Computed values

According to hybrid DFT (HSE06), monoclinic Ga$_{2}$AlB$_{2}$P$_{5}$ (space group Cm, no. 8) has a calculated largest spacing between adjacent energy levels near the Fermi level of 1.407 eV and a calculated E$_{gap}$ (HOMO-LUMO) of 1.407 eV. Measurements on Zn0.75Mg0.25S (alloy, P63mc) find a band gap of 3.95 eV (film, 300 K, optical transmission). At the DFT (r2SCAN) level, Al incorporated on the Zn sublattice (Al$_\text{Zn}$) (site 1 of 3) in monoclinic MgZn$_{3}$S$_{4}$ (space group Cm, no. 8) (1 out of 12) shows a calculated largest spacing between adjacent energy levels near the Fermi level of 2.842 eV and a calculated E$_{gap}$ (HOMO-LUMO) of 0.000 eV.